Calculated properties

Q: What does r2SCAN give for Ni2GaAl [Fm-3m]?
A: The V/N is 11.8 Å^3/atom.

Task: estimate the r2SCAN result for Li2NiSi [P42/mmc, tetragonal].
Answer: mass per unit volume 3.67 g/cm^3, E_hull (compound itself excluded from the hull) 91 meV/atom, cohesive energy 3.41 eV/atom and DOS at the Fermi level 0.19 per eV per atom

Task: estimate the r2SCAN+rVV10 result for W5Mo [P-3m1, trigonal].
Answer: magnetization M 0.00 μB/atom

Q: What does HSE06 give for Rb3Cd7TlIn3Sb13 [Cm, monoclinic]?
A: The calculated band gap is 0.88 eV.

Q: What does Boltzmann equation in PET-MAD, on a structure that the potential relaxed and DFT didn't give for MgPtO3 [R-3, rhombohedral] (temperature: 300)?
A: The MLIP-BTE ⟨κ_lat⟩ at 300 K is 18.57 W m⁻¹ K⁻¹, the lattice thermal conductivity (LTC) along the highest-LTC direction, MLFF-based BTE, 300 K is 21.63 W m⁻¹ K⁻¹, the LTC in the most thermally resistive direction at 300 K from the phonon Boltzmann equation with MLIP force constants is 12.46 W m⁻¹ K⁻¹, the lattice thermal conductivity anisotropy ratio κ_max/κ_min at 300 K (BTE, machine-learned potential) is 1.74, the average lattice thermal conductivity without isotope scattering at 300 K from the Boltzmann transport equation with a machine-learned interatomic potential is 18.75 W m⁻¹ K⁻¹ and the average phonon linewidth-to-frequency ratio at 300 K from the Boltzmann transport equation with a machine-learned interatomic potential is 0.96 %.

Q: What does r2SCAN give for ScTiNi2 [P4/mmm, tetragonal] (spin-orbit: if heavy)?
A: The r2SCAN logarithmically averaged phonon energy ħω_log, with the spin-orbit coupling correction if any is 11.8 meV, the r2SCAN London penetration depth λL in the clean limit, including any SOC correction is 51 nm, the clean-limit coherence length (r2SCAN, with any SOC correction) is 77 nm, the relative spread of the superconducting gap over the Fermi surface (r2SCAN, with any SOC correction) is 36 %, the r2SCAN λ⟨ω²⟩ with spin-orbit correction where applied is 192 meV² and the defect-free depairing current density jdp is 49 MA/cm².

Q: What does r2SCAN+rVV10 give for Rb6SnI8 [R-3, rhombohedral]?
A: The B0 is 13 GPa.

Q: What does r2SCAN+U give for GeVO4 [I41md, tetragonal]?
A: The B0 is 259 GPa.

Q: What does r2SCAN give for Mg4Ta3Au5 [P4/mmm]?
A: The mass per unit volume is 12.71 g/cm^3, the E_hull (compound itself excluded from the hull) is 34 meV/atom, the cohesive energy is 4.40 eV/atom and the DOS at the Fermi level is 0.40 per eV per atom.

Q: What does derived from AMSET without the carriers' screening of phonons (r2SCAN's bands fitted to HSE06's, with spin-orbit coupling), and from the phonons' Boltzmann equation (r2SCAN+rVV10) give for MgCd4Te5 [I-4m2, tetragonal]?
A: The maximum p-type thermoelectric figure of merit at 600 K (κL scaled from 300 K) is 0.27.

Q: What does r2SCAN give for Cs2NaCu5Se6 [P-4m2, tetragonal]?
A: The ΔHf is -0.61 eV/atom.

Q: What does HSE06 give for scheelite-type sodium bismuth double tungstate [I-4, tetragonal]?
A: The calculated lowest direct bandgap is 4.70 eV and the calculated energy gap including spin-orbit interaction is 3.60 eV.
Experimentally, NaBiW2O8 (alloy, I41/a) has a band gap of 3.47 eV (optical absorption) and a band gap of 3.6 eV (10 K, optical transmission).

Q: What does r2SCAN give for argentic oxide [P42/mmc, tetragonal]?
A: The mass per unit volume is 7.08 g/cm^3, the E_hull (compound itself excluded from the hull) is -32 meV/atom, the cohesive energy is 3.01 eV/atom and the DOS at the Fermi level is 0.42 per eV per atom.
When AgO (P21/c) is measured, the density is 7.5 g/cm³ (298 K).

Task: estimate the G0W0@r2SCAN result for ScSnS3 [R-3, rhombohedral] (start: r²SCAN, carriers: holes).
Answer: G₀W₀ quasiparticle hole mass in the direction of smallest mass 0.46 mₑ, maximum directional hole effective mass (G₀W₀) 1.67 mₑ, assured m*_DOS,h (G₀W₀) 4.12 mₑ, G0W0 Fermi surface complexity factor for holes 9.9 and assured hole Fermi-surface complexity factor Nv*K* at the G₀W₀ level 9.9

Q: What does HSE06 give for CsLiGa2S2Cl4 [P1, triclinic]?
A: The magnetization M is 0.00 μB/atom.

Q: What does r2SCAN+rVV10 give for CsSbCl3 [Pm-3m, cubic]?
A: The G is 7 GPa and the Young's modulus E is 19 GPa.

Task: estimate the r2SCAN+U result for AgMnVO5 [Pbam, orthorhombic] (temperature: 300) (remark: without scattering by spins).
Answer: r2SCAN+U Boltzmann-transport lattice thermal conductivity κl along the highest-κ direction at 300 K 4.27 W m⁻¹ K⁻¹, orientation-averaged κph at 300 K with all elements monoisotopic (Boltzmann transport, r2SCAN with a Hubbard U correction) 3.35 W m⁻¹ K⁻¹, lattice thermal conductivity along the a axis at 300 K from the Boltzmann transport equation with r2SCAN+U 2.66 W m⁻¹ K⁻¹, lattice thermal conductivity along the b axis at 300 K (BTE, r2SCAN+U) 4.27 W m⁻¹ K⁻¹ and r²SCAN+U Boltzmann transport lattice thermal conductivity κ_lat along [001] at 300 K 3.04 W m⁻¹ K⁻¹

Q: What does a learned potential give for RbTlCdSe3 [Cc, monoclinic] (pair: Cd Tl)?
A: The ML-potential energy change for the most favourable interchange of two atoms (ML-relaxed cells, not DFT-relaxed) is 0.30 eV and the E(lowest other ordering) − E(crystal) from an ML potential (ML-relaxed cells without DFT relaxation, smallest cells only unless clearly negative in another) is 7 meV/atom.

Q: What does Boltzmann equation in PET-OMat, on a structure that the potential relaxed and DFT didn't give for KAgFe2O4 [P-3m1, trigonal] (temperature: 300)?
A: The MLIP-BTE ⟨κ_lat⟩ at 300 K is 9.42 W m⁻¹ K⁻¹, the lattice thermal conductivity (LTC) along the highest-LTC direction, MLFF-based BTE, 300 K is 11.30 W m⁻¹ K⁻¹, the LTC in the most thermally resistive direction at 300 K from the phonon Boltzmann equation with MLIP force constants is 5.65 W m⁻¹ K⁻¹, the lattice thermal conductivity anisotropy ratio κ_max/κ_min at 300 K (BTE, machine-learned potential) is 2.00, the average lattice thermal conductivity without isotope scattering at 300 K from the Boltzmann transport equation with a machine-learned interatomic potential is 9.54 W m⁻¹ K⁻¹ and the average phonon linewidth-to-frequency ratio at 300 K from the Boltzmann transport equation with a machine-learned interatomic potential is 2.71 %.

Task: estimate the Boltzmann equation in r2SCAN, with Hf's mass set to 91.2 result for Hf4O5N2 [I4cm, tetragonal] (temperature: 300, mass of: Hf, mass: 91.2).
Answer: average lattice thermal conductivity at 300 K (BTE, r2SCAN) with the atomic mass of one element changed 7.38 W m⁻¹ K⁻¹, lattice thermal conductivity along the most conductive direction at 300 K (BTE, r2SCAN, atomic mass of one element changed) 7.71 W m⁻¹ K⁻¹, minimum over directions of the lattice thermal conductivity κl at 300 K from r2SCAN Boltzmann transport with mass substitution on one element 7.22 W m⁻¹ K⁻¹, κL,max/κL,min at 300 K (r²SCAN, BTE, mass of one element modified) 1.07, orientationally averaged lattice thermal conductivity κl at 300 K with monoisotopic elements and mass substitution on one species (Peierls–Boltzmann equation, r2SCAN) 7.39 W m⁻¹ K⁻¹ and r²SCAN BTE mode-averaged phonon linewidth normalized by frequency at 300 K with mass substitution on one element 2.60 %

Task: estimate the r2SCAN result for the (110) surface of Li2AuAlSb2 [I-42d, tetragonal].
Answer: VBM depth below vacuum 4.19 eV

Task: estimate the r2SCAN result for the (110) surface of PbW4O12 [Im-3m].
Answer: surface energy σ 0.62 J m⁻²

Q: What does r2SCAN give for WN2H [P3m1, trigonal]?
A: The reflectance contrast between polarisations at 633 nm is 3 points.

Q: What does HSE06 give for SiO(SeO3) [P21/c, monoclinic]?
A: The calculated lowest direct bandgap is 5.92 eV.